Computed values

According to PBE+D3(BJ), BiAsSe2Te (R3m, #160) (lattice parameters set to BiSbSe2Te values) has a calculated band gap of 0.33 eV.
In experiments on Ga2HgS4 (I-4), the volume is 22.21 Å³/atom (diffraction). At the GGA-PBEsol level, defect chalcopyrite Ga2HgS4 (I-4, #82) shows a cell volume per atom of 22.2 Å³ per atom.
At the rVV10 level, Pb2OSe (P-4m2) shows a cell volume per atom of 25.0 Å³ per atom.
At the PET-OMat-S (machine-learned potential) level, PbGe3Se4 (Cm) shows a lowest optical-branch frequency at the BZ center (negative for an imaginary mode) of 51.06 cm-1.
According to GGA-PBE, BiLiS3 (R-3c, #167) has a formation enthalpy of -0.14 eV/atom.
According to PET-OMAD-S (machine-learned potential), Cu3Se2Te (P3m1, #156) (biaxially strained by -1% in the (0001) plane) has a strain energy of 1.759 meV/atom and a half-trace of the in-plane stress tensor (compression negative) of -1.387 GPa.
According to GGA-PBEsol, CoMgO2 (R-3m, #166) (pressurized to 6 GPa) has a total magnetic moment per atom of 0.75 Bohr magnetons per atom.
At the MACE-MPA-0 (machine-learned potential) level, Al3P2Sb (Imm2, #44) shows a cell volume per atom of 23.3 Å³ per atom.
At the PET-MAD-S 1.6 (machine-learned potential) level, ZnMgS2 (R-3m, #166) shows a cell volume per atom of 17.0 Å³ per atom.
At the GGA-PBEsol level, Rb2AgSb (Cmcm) (+0.8% biaxial strain in the (100) plane) shows a strain energy of 0.560 meV/atom and a half-trace of the in-plane stress tensor (compression negative) of 0.323 GPa.
According to GGA-PBEsol, Ga4P2AsSb (Cm, #8) has a formation enthalpy of -0.28 eV/atom.
At the PBE+D3(BJ) level, Zr2S3Se (P3m1, #156) shows a calculated density of 4.344 g/cm3, a ⟨dNN⟩ of 2.578 Å, a cell length a of 3.664 Å, a unit-cell parameter c of 11.75 Å and an average distance from the Zr site to its 6 nearest neighbors of 2.590 Å.
At the HSEsol level, cubic perovskite BaRuO3 (Pm-3m) (at 2 GPa) shows a largest local magnetic moment (spin contribution) of 1.092 μB.
At the CHGNet 0.3.0 (machine-learned potential) level, Cu2MnSnSe4 (Amm2) shows a cell volume per atom of 24.2 Å³ per atom.
At the LDA level, NbScSr2O6 (Amm2, #38) shows an electron effective mass of 0.88 m₀.
According to GGA-PBEsol, SnSiO4 (Cmmm, #65) (biaxially strained by +2% in the (001) plane) has a cell length a of 6.401 Å, a lattice constant b of 6.566 Å, a unit-cell parameter c of 2.920 Å, a calculated density of 5.705 g/cm3, a ⟨dNN⟩ of 1.857 Å and a shortest Si nearest-neighbour distance of 1.800 Å.
At the GGA-PBE level, GeSi3 (C2/m, #12) shows a cell length a of 14.54 Å, a lattice constant b of 3.895 Å, a unit-cell parameter c of 6.750 Å, a calculated density of 3.078 g/cm3, a ⟨dNN⟩ of 2.380 Å and a lattice angle β of the conventional cell of 117.7 °.
According to SevenNet-0 (machine-learned potential), FeVLi2S4 (C2/m, #12) has a K0 of 49 GPa.
According to GGA-PBE, NbTaC2 (R-3m, #166) has a cell length a of 3.166 Å, a unit-cell parameter c of 15.52 Å, a calculated density of 11.02 g/cm3 and a ⟨dNN⟩ of 2.234 Å.
According to HSE06@PBE, MgZn2Se3 (P3m1) has a calculated band gap of 2.69 eV.
According to PET-OMAD-S (machine-learned potential), Sn2Ni3Cu2 (Cm, #8) (biaxially strained by +1.2% in the (100) plane) has a cell volume per atom of 14.6 Å³ per atom.
According to GGA-PBEsol, ScIn2GaO6 (R3) (+1.5% biaxial strain in the (0001) plane) has a cell volume per atom of 11.9 Å³ per atom.
In the lab, CdTe (F-43m) shows a volume of 34.01 Å³/atom (diffraction). At the GGA-PBE level, rock salt CdTe (Fm-3m, #225) shows a cell volume per atom of 29.0 Å³ per atom.
At the LDA level, ZrTe2 (P-3m1, #164) shows a cell volume per atom of 28.5 Å³ per atom.